When silver platinum oxide (AgPtO2) (P2/m, #10) is calculated with HSE06 hybrid DFT, the calculated band gap is 1.66 eV.
We ran r²SCAN+rVV10 on ordered Zr0.75Ti0.25O2 (P1, #1) and found that its net magnetic moment is 0.00 μB per atom.
When Cd3ZnTe4 (I-42m) is calculated with r2SCAN meta-GGA, the bulk modulus is 43 GPa.
When V5Mo4Al (P4/mmm) is calculated with r2SCAN meta-GGA (remark: 58% if the elements aren't told apart), the share of the equilibrium shape on its main form of face is 30 %.
We ran r2SCAN meta-GGA on intermetallic Gd2Ni3 (Cmce, #64) and found that its largest atomic moment is 7.16 μB, its magnetisation is 1.95 T, its size of the spin polarisation at Fermi level is 5 % and its lead of parallel spins over the best other order is 17 meV per magnetic atom.
We ran r²SCAN+rVV10 on GeNi3Te2 (P6_3/mmc, #194) and found that its density is 7.70 g/cm³, its energy above competing phases is 6 meV/atom, its cohesive energy is 4.22 eV/atom and its states at Fermi level is 0.56 per eV per atom. Measurements on it find a density of 7.89 g/cm³ (hexagonal, X-ray density).
We ran r²SCAN+rVV10 on the intermetallic Hf2TaMn3(21-30) surface (P6_3/mmc, #194) and found that its surface energy is 2.62 J/m².
We ran r²SCAN+rVV10 on SSe35W18 (P3m1, #156) and found that its bulk modulus is 52 GPa.
We ran r2SCAN meta-GGA on manganese aluminum silicide (Mn5Al2Si) (I4/mmm, #139) and found that its density is 5.74 g/cm³, its energy above competing phases is 32 meV/atom, its cohesive energy is 3.77 eV/atom and its states at Fermi level is 0.51 per eV per atom.
When ordered Ba2CrW0.5Mo0.5O6 (R-3m, #166) is calculated with r2SCAN meta-GGA, the shear modulus is 95 GPa and the Young's modulus is 238 GPa.
We ran r²SCAN+U on the (100) facet of spiroffite (Mn2O8Te3) and found that its surface energy is 0.45 J/m².
We ran r2SCAN meta-GGA on a neutral Se vacancy in LaSc3Se6 (P21/m) (Se-rich) and found that its formation energy is 2.35 eV.
When the C4S6(001) surface (P2_1/c, #14) is calculated with r²SCAN+rVV10, the surface energy is 0.18 J/m².
We ran r²SCAN+rVV10 on cubic O3SrTi and found that its mean electron effective mass is 0.73 electron masses. As measured, it has an electron mass of 1.8 mₑ (roughly, a density-of-states mass, at light doping, below 9 K, from the electronic specific heat, on Nb-doped single crystals).
When CaO6Rb2Se2 (R-3m, #166) is calculated with HSE06 hybrid DFT, the net magnetic moment is 0.00 μB per atom.
When Cd(NO3)(OH)·H2O (Pbca) is calculated with HSE06+D3, the calculated band gap is 5.29 eV.
When titanium tin oxide (Ti2SnO5) (Pmmn, #59) is calculated with r2SCAN meta-GGA, the formation energy is -2.72 eV per atom.
When the Ca16Ge15O48Ti(112) surface (P-1, #2) is calculated with r2SCAN meta-GGA, the surface energy is 1.34 J/m².
We ran r²SCAN+U on F24GeMn15O4 (Cm, #8) and found that its volume is 12.2 Å³ per atom.
When zircon-type AsO4Y is calculated with r2SCAN meta-GGA, the net magnetic moment is 0.00 μB per atom.
When TlAsSe3 (P21) is calculated with evGW0, the calculated band gap is 1.93 eV.
We ran r2SCAN meta-GGA on intermetallic RuIr2 (P-3m1, #164) and found that its net magnetic moment is 0.00 μB per atom.
When BiInSe3 (R-3m) is calculated with optB86b-vdW, the net magnetic moment is 0.00 μB per atom.
When the (31-1) surface of Ba2LaAg5Se6 (C2/m) is calculated with r²SCAN+rVV10, the ionization potential is 4.78 eV.